{"formula": "SnSO₄", "sg": "Pnma", "case": "two-dimensional (2D) nanosheet, 1 monolayer", "xc": "r2SCAN+rVV10", "electron affinity χ [eV]": 3.68}
{"formula": "HfZrCO", "sg": "R3m", "case": "neutral antisite zirconium on the hafnium sublattice, 28-atom supercell, referenced to the pure elements", "xc": "PET-OMat-S (machine-learned potential)", "formation enthalpy [eV]": -0.07}
{"formula": "HfSn₃O₈", "sg": "P2/m", "case": "neutral lithium interstitial, 24-atom supercell, referenced to the pure elements", "xc": "MS2", "remark": "doubtful: it includes the strain energy of another functional's geometry", "formation enthalpy [eV]": -0.86}
{"formula": "Mg2ZnSi3N6", "sg": "Cm", "xc": "rev-vdW-DF2", "remark": "doubtful: it includes the strain energy of another functional's geometry", "E_form [eV/atom]": -0.86}
{"formula": "GaAl₄P₂Sb₃", "sg": "R3m", "case": "(11-20) face, 8.3 Å thick layer", "xc": "PBE+D3", "calculated smallest direct gap [eV]": 1.149}
{"formula": "HfW₃O₈", "sg": "P1", "xc": "PBEsol", "volume per atom [A^3/atom]": 10.4}
{"formula": "Ga₃Al₂P₂As₃", "sg": "Imm2", "case": "(100) face, 8.0 Å thick layer", "xc": "LDA", "ionisation energy [eV]": 5.39}
{"formula": "Ga₃PSb₂", "sg": "Imm2", "case": "(010) face, 19.0 Å thick layer", "xc": "PBE", "surface formation energy [J/m^2]": 0.44}
{"formula": "GeSb₂SeTe₃", "sg": "R3m", "xc": "LDA", "remark": "doubtful: the gap is so narrow that the bands may be inverted", "average electron effective mass [m₀]": 0.14}
{"formula": "Sb₄PTe₅", "case": "two-dimensional (2D) nanosheet, intermediate defect pair", "xc": "HSE06", "calculated largest energy gap near the Fermi level [eV]": 1.010, "calculated occupied-unoccupied gap [eV]": 0.000}
{"formula": "ScAlN₂", "sg": "R-3m", "case": "(11-20) face, 7.6 Å thick layer", "xc": "HSE06", "ionisation energy [eV]": 4.35}
{"formula": "CdCl₂", "sg": "R-3m", "xc": "PBE+D3(BJ)", "volume per atom [A^3/atom]": 25.0, "experiment": "volume 24.94 Å³/atom (diffraction)"}
{"formula": "SnSi₃O₈", "sg": "C2", "case": "neutral missing oxygen atom (site 2 of 4), 24-atom supercell, referenced to the pure elements", "xc": "PBEsol", "remark": "doubtful", "formation enthalpy [eV]": 5.07}
{"formula": "CsO3Cl", "sg": "R3m", "xc": "PBE", "remark": "doubtful", "lattice constant c [Å]": 8.883, "experiment": "a = 6.424, c = 8.254 Å (298 K, X-ray diffraction)"}
{"formula": "Bi₃SbSe₃Te₃", "sg": "Pm", "case": "two-dimensional (2D) nanosheet, 1 monolayer", "xc": "PBE+D3(BJ)", "E_form [eV/atom]": -0.19}
{"formula": "YSc₆AlN₈", "sg": "Fm-3m", "xc": "PET-MAD-S 1.6 (machine-learned potential)", "E_form [eV/atom]": -2.04}
{"formula": "Al₃GaAs₃Sb", "sg": "Pm", "xc": "PBEsol", "volume per atom [A^3/atom]": 24.3}
{"formula": "FePTe3", "case": "sheet", "xc": "PBE", "remark": "doubtful: the gap is so narrow that the bands may be crossed or inverted", "calculated bandgap [eV]": 0.06}
{"formula": "HfTiSi2", "sg": "P21/m", "xc": "PET-OMAD-S (machine-learned potential)", "volume per atom [A^3/atom]": 15.7}
{"formula": "SnSi₃H", "case": "two-dimensional (2D) nanosheet, H → Cl in the outermost H layer", "xc": "r2SCAN", "calculated smallest direct gap [eV]": 1.013}
{"formula": "GaAlNAs", "sg": "P3m1", "case": "neutral hydrogen interstitial, 36-site supercell", "xc": "LDA", "density of electronic states g(E) within roughly 0.4 eV on either side of the Fermi level [states/eV per atom]": 0.168}
{"formula": "Cu4Zn", "sg": "I4/m", "case": "(110) surface, 4.1 Å film", "xc": "revPBE", "remark": "doubtful: it includes the strain energy of another functional's geometry", "surface formation energy [J/m^2]": 1.85}
{"formula": "orthorhombic PtSi", "sg": "Pnma", "case": "(010) face, 5.4 Å thick layer", "xc": "LDA", "remark": "doubtful: it includes the strain energy of another functional's geometry", "surface formation energy [J/m^2]": 1.72}
{"formula": "ZnSiO₃", "sg": "Ibam", "xc": "PBE+D3(BJ)", "remark": "doubtful: it includes the strain energy of another functional's geometry", "E_form [eV/atom]": -2.10, "experiment": "ZnSiO3 (phase not stated): formation enthalpy -294.6 kcal/mol (298 K)"}